First-principles data

Mn3Sn, (0001) film, about 8 Å thick, with Fe for the outermost Mn
functional: DFT (PBEsol)
mean density of states in a window of roughly ±0.2 eV centred on E$_{F}$: 0.947 states/eV per atom
spin polarisation near the Fermi level: 9.84 %
maximum site-projected spin moment: 2.060 Bohr magnetons

GaInPAs in Pmm2
functional: PBE+D3(BJ)
calculated largest gap near E$_{F}$: 0.372 eV
calculated ε(lowest unoccupied) − ε(highest occupied): 0.372 eV

ordered InAs$_{0.6}$Sb$_{0.4}$ in Cm
functional: DFT (PBEsol)
ΔE$_{f}$: -0.1 eV atom⁻¹

Al$_{5}$BP$_{6}$ in Cm, neutral H interstitial (H$_\text{i}$), relative to the pure elements, supercell of 36 atoms
functional: SCAN
remark: doubtful: it includes the strain energy of another functional's geometry
E$_{form}$: 0.1 eV

Cd3HgZnTe5 in Cm, (010) surface, 6.8 Å film
functional: PET-OMAD-S+D3(BJ) (machine-learned potential)
surface formation energy: 0.5 J/m²

ZnSiO$_{3}$ in R32, substitutional Al impurity at the Si site (Al$_\text{Si}$), 1 of 8 replaced
functional: vdW-DF-C09
calculated largest gap near E$_{F}$: 3.498 eV
calculated ε(lowest unoccupied) − ε(highest occupied): 0.000 eV

chalcopyrite ZnGeAs$_{2}$ in I-42d
functional: PET-OMAD-S+D3(BJ) (machine-learned potential)
atomic volume: 22 Å³ per atom
observed: volume 22.40 Å³/atom (diffraction)

InAgTe$_{2}$(11-20) surface in R3m, 9.2 Å thick
functional: r2SCAN+D3(BJ)
remark: doubtful: it includes the strain energy of another functional's geometry
surface formation energy: 0.3 J/m²

NiCo$_{2}$Fe in P4/mmm
functional: vdW-DF-cx
mean density of states in a window of roughly ±0.2 eV centred on E$_{F}$: 1.155 states/eV per atom
⟨v$_{F}$⟩: 2.802 10⁵ m/s
spin polarisation near the Fermi level: -63.02 %
maximum site-projected spin moment: 2.361 Bohr magnetons

MoW$_{3}$S$_{7}$Se in P3m1, neutral vacant W site (Va$_\text{W}$) (site 3 of 3), cell size N$_{atoms}$ = 48
functional: PBE+D3(BJ)
average outward displacement of the defect's nearest neighbors: 0.002 angstrom
maximum atomic displacement in the host lattice: 0.079 angstrom

Al2Cu in C2/m, (001) surface, 13.5 Å film
functional: DFT (PBEsol)
remark: doubtful: it includes the strain energy of another functional's geometry
surface formation energy: 0.9 J/m²

Sn$_{2}$Hf$_{2}$TeS$_{3}$Se$_{4}$, freestanding sheet
functional: DFT (PBE)
remark: doubtful: the gap is so narrow that the bands may be crossed or inverted
calculated band gap: 0.1 eV

MoRe$_{3}$O$_{12}$ in P4/mmm, substitutional F impurity at the O site (F$_\text{O}$) (site 4 of 4), 1 of 24 replaced
functional: WC
mean density of states in a window of roughly ±0.4 eV centred on E$_{F}$: 0.222 states/eV per atom

BiIn$_{2}$Ag$_{3}$O$_{6}$(010) surface in C2/m, 15.3 Å thick
functional: PBEsol0
calculated minimum direct energy gap: 3.382 eV

PtNi, (100) slab, ≈9-Å-thick layer, film plane {111} in the underlying cubic frame, outermost Pt exchanged for Ru
functional: BLYP
mean density of states in a window of roughly ±0.2 eV centred on E$_{F}$: 1.695 states/eV per atom
spin polarisation near the Fermi level: -24.49 %
maximum site-projected spin moment: 0.914 Bohr magnetons

BN in P-6m2
functional: rVV10
ΔE$_{f}$: -1.3 eV atom⁻¹
observed: BN (hexagonal (graphite-like), P63/mmc): formation enthalpy -254 kJ/mol

CoNiS$_{2}$ in P-3m1
functional: DFT (PBEsol)
atomic volume: 12 Å³ per atom

BiSbSeTe$_{2}$ in R3m
functional: PBE+D3(BJ)
single-crystal elastic constant C33: 47.77 GPa
single-crystal elastic constant C44: 31.35 GPa

ZnCdSeTe(11-20) surface in R3m, 4.3 Å thick
functional: r2SCAN meta-GGA
surface formation energy: 0.3 J/m²

HgCd$_{2}$Se$_{3}$ in P3m1
functional: PET-OMat-S (machine-learned potential)
shear modulus (VRH average): 14.94 GPa
Hill-averaged Young's modulus: 40.19 GPa
single-crystal elastic constant C11: 68.14 GPa
single-crystal elastic constant C12: 33.31 GPa
single-crystal elastic constant C13: 28.75 GPa
single-crystal elastic constant C33: 71.72 GPa

Sn$_{2}$Si$_{4}$C$_{5}$Ge in Pm, substitutional Al impurity at the Sn site (Al$_\text{Sn}$) (4-fold site), 1 of 4 replaced
functional: DFT-LDA
mean density of states in a window of roughly ±0.4 eV centred on E$_{F}$: 0.080 states/eV per atom

HfSi in P63/mmc, (11-20) surface, 7.5 Å film
functional: DFT (PBEsol)
remark: doubtful
mean density of states in a window of roughly ±0.2 eV centred on E$_{F}$: 0.425 states/eV per atom

Sn$_{4}$Pd(001) surface in Ccce, 6.5 Å thick
functional: DFT-LDA
work function: 4.5 eV

CoNiGeSi in Pmc21, (010) surface, 5.8 Å film
functional: MACE-MPA-0 (machine-learned potential)
surface formation energy: 1.9 J/m²

rhombohedral MoB$_{2}$, neutral vacant Mo site (Va$_\text{Mo}$), cell size N$_{atoms}$ = 24
functional: DFT (PBEsol)
mean density of states in a window of roughly ±0.4 eV centred on E$_{F}$: 0.293 states/eV per atom

Al$_{2}$Ti in Cmmm
functional: DFT (PBE)
ΔE$_{f}$: -0.4 eV atom⁻¹

Ga$_{2}$S$_{2}$Se(010) surface in Cc, 6.6 Å thick
functional: DFT (PBEsol)
mean nearest-neighbour distance: 2.295 angstrom
separation of the film's two opposite outermost atomic planes: 5.531 angstrom
minimum nearest-neighbour distance: 2.199 angstrom

ordered Hf$_{0.5}$Ti$_{0.5}$O$_{2}$ in I-4m2, substitutional Nb impurity at the Hf site (Nb$_\text{Hf}$), 1 of 5 replaced
functional: DFT (PBEsol)
remark: doubtful
substitution energy E$_{sub}$: 2.8 eV

W$_{3}$GeSi$_{5}$ in Fmm2, neutral vacant Si site (Va$_\text{Si}$) (next to 1 Ge, 4 Si and 5 W), cell size N$_{atoms}$ = 27
functional: DFT-LDA
mean density of states in a window of roughly ±0.4 eV centred on E$_{F}$: 0.334 states/eV per atom

Zn$_{17}$Lu$_{2}$ in R-3m
functional: PET-OMat-S (machine-learned potential)
ΔE$_{f}$: -0.2 eV atom⁻¹

HfGeO4 in I-4m2, (100) surface, 5.7 Å film
functional: DFT (PBEsol)
mean nearest-neighbour distance: 1.857 angstrom
separation of the film's two opposite outermost atomic planes: 4.641 angstrom
minimum nearest-neighbour distance: 1.742 angstrom

AlGaNAs(11-20) surface in P3m1, 3.6 Å thick
functional: DFT-LDA
ionization potential (IP): 5.4 eV